Calculated properties

[r2SCANh] LaLu3O6 (Pmn2_1): theoretical VBM–CBM gap = 3.74 eV
[PBEsol] Ba3GeS2O3 (R3m): bulk modulus K = 47 GPa
[HSE06] TaZr3Ti2N6 (P-3m1): theoretical VBM–CBM gap = 0.00 eV
[HSE06] L21 MnRh2Al: cell volume per atom = 13.7 Å³ per atom
[r²SCAN] CaLaPd2As2 (P-3m1) (remark: without LO-TO splitting): highest optical phonon frequency at Γ = 222 cm-1
[PBEsol] NaCuC2 (P4/mmm), +2% biaxial (110) strain at constant perpendicular cell length (remark: doubtful): average electronic part of the relative permittivity = 4.628, isotropically averaged refractive index n(λ → ∞) = 2.151
[PET-OMat-S (machine-learned potential)] AgInTe2 (I-42d) (remark: without LO-TO splitting): highest optical phonon frequency at Γ = 153 cm-1 [observed: highest zone-centre phonon 168 cm⁻¹ (far-infrared reflectivity)]
[r²SCAN] InBiO4 (Cmmm), (001) biaxial strain, ε = +0.75%: cell volume per atom = 13.5 Å³ per atom
[HSE06] ZnPb3S2Se2 (Pmm2) (remark: doubtful): directional harmonic mean hole mass ⟨1/m_h*⟩⁻¹ = 0.225 m₀
[r²SCAN] Cd5Al3 (P4/mmm), lattice fixed to that of Ag5Al3: density of states within about 0.2 eV of the Fermi energy = 0.358 states/eV per atom
[HSE06] La2NiPdMn2Ge4 (C222): density of states within about 0.4 eV of the Fermi energy = 0.263 states/eV per atom, spin polarisation in the vicinity of the Fermi level = 7.35 %, largest local spin magnetic moment μ_spin = 4.222 μ_B
[HSE06] ScIn2Al (P4/mmm), lattice fixed to that of YIn2Al: density of states within about 0.2 eV of the Fermi energy = 0.510 states/eV per atom